crystal	symmetry	case	functional	remark	result	observed
Cs2Ge2Cl3Br3	Cm	at 1 GPa	PBE	-	V/N 32.9 A^3/atom	-
FeCu3	P4/mmm	-1.2% biaxial strain in the (001) plane	PET-OMat-S (machine-learned potential)	-	V/N 11.9 A^3/atom	-
Cs₂LiInCl₆	P4/mmm	-	PBEsol	-	theoretical minimum vertical band gap 1.259 eV	-
ZrWMo	Imma	-	PW91	-	V/N 18.5 A^3/atom	-
ordered Si₀.₈₇₅Ge₀.₁₂₅	P4̄3m	-	GFN1-xTB (tight binding)	-	V/N 22.3 A^3/atom	-
α-aluminium fluoride	R3̄c	biaxial ε_∥ = +2%, (0001) plane	HSE06@PBE	-	theoretical E_g 9.99 eV	unstrained AlF3 (R-3c): band gap 11.0 eV (approximate value)
ordered Hf₀.₅Zr₀.₅Se₁.₅Te₀.₅	P3m1	biaxial ε_∥ = -0.5%, (0001) plane	r2SCAN+D3(BJ)	-	V/N 26.4 A^3/atom	-
Sn₄AsF₄Cl	Cm	biaxial ε_∥ = +1%, (010) plane	vdW-DF2	-	V/N 25.5 A^3/atom	-
chromium monosilicide	P2₁3	[111] axis strained uniaxially by +0.5%	PBEsol	-	V/N 11.8 A^3/atom	unstrained CrSi (P213): volume 12.33 Å³/atom (diffraction)
ZrSi₄C₅	I4̄	-	GFN1-xTB (tight binding)	-	lowest zone-center optical phonon frequency (negative if imaginary) 162.4 cm^-1	-
ordered Ge₁.₅Sn₁.₅N₄	R3	-	PET-OMAD-S (machine-learned potential)	-	bulk modulus K 128 GPa	-
GeSiO4	Ima2	-	HSE06@PBE	-	theoretical E_g 5.84 eV	-
ordered Si₀.₅Sn₀.₅	P6̄m2	-	PET-OMat-S (machine-learned potential)	-	V/N 27.9 A^3/atom	-
tungsten mononitride	I4/mmm	under biaxial strain of +2.4% in the (001) plane, other dimensions fixed	PET-OMAD-S (machine-learned potential)	-	strain energy 32.19 meV atom⁻¹; mean in-plane stress σ_∥ (positive = tensile) 17.50 GPa	-
ordered Ge₁.₅Si₁.₅N₄	P6̄	[0001] axis strained uniaxially by +0.5%	PBEsol	without LO-TO splitting	highest-frequency Γ mode without LO–TO splitting 974 cm^-1	-
KN3	P4/mmm	-	LDA	-	theoretical E_g 3.33 eV	-
Mg2SSe	P-4m2	-0.8% uniaxial strain along [001]	PBE+D3(BJ)	-	V/N 23.9 A^3/atom	-
WMoS4	-	sheet	RPBE	-	CBM depth below vacuum 4.13 eV	-
V₂Ga₄O₉	Pbam	-	PBE+U	-	V/N 13.1 A^3/atom	-
fcc titanium	-	-	LDA	-	density of states within about 0.2 eV of the Fermi energy 1.575 states/eV per atom; average Fermi velocity 3.776 10⁵ m/s; arithmetic mean of the Voigt and Reuss shear moduli 30.06 GPa; E_VRH 83.47 GPa; C11 140.8 GPa; C12 116.3 GPa	Ti (P63/mmc): shear modulus 43.8 GPa (293 K), Young's modulus 115.7 GPa (isotropic)
fcc La	Fm-3m	-	PBE	-	bulk modulus K 25 GPa	bulk modulus 24.8 GPa (fcc)
HfTaFe4	P63mc	+1.5% biaxial strain in the (0001) plane	PBE	-	out-of-plane strain normal to (0001) -0.870 %	-
yttrium niobate	P4̄m2	-	MACE-MPA-0 (machine-learned potential)	-	V/N 11.8 A^3/atom	YNbO4 (C2/c): volume 12.22 Å³/atom (diffraction)
ordered Mg₀.₄Cd₀.₆O	Imm2	-	r2SCAN+rVV10	doubtful: it includes the strain energy of another functional's geometry	formation enthalpy -1.88 eV per atom	-